DFT results

InGa4PSb4 in I-4 by MS2 (remark: doubtful: it includes the strain energy of another functional's geometry) → E_form -0.15 eV/atom
GaAl3As3Sb in Cm, -1.5% equibiaxial strain in (100), other strain components zero by HSE06 → lowest zone-center optical phonon frequency (negative if imaginary) 58.84 cm^-1
Ag2Ni3In in R-3m by PBEsol (remark: doubtful) → bulk resistivity at room temperature 20.9 micro-ohm cm
Ga4Al2PSb5 in P3m1 by HSE06 → computed E_gap 0.25 eV
BaCu2In in Pmma by LDA (remark: doubtful: it includes the strain energy of another functional's geometry) → E_form -0.14 eV/atom
Ba2RhVO6 in Fm-3m by PBEsol → Poisson's ratio νH in the Hill approximation 0.285, longitudinal wave speed cL in a polycrystal 6.553 km/s, aggregate shear-wave velocity VS 3.593 km/s, Debye temperature ΘD from the average sound velocity 519.0 K
V2CuSi in P4/mmm by rMS-RPBEl → average DOS within approximately ±0.2 eV of the Fermi level 0.540 states/eV per atom
CoSbS in P213 by r²SCAN → average volume per atom 16.5 A^3/atom; vs measured: CoSbS (Pmn21): volume = 17.15 Å³/atom (diffraction)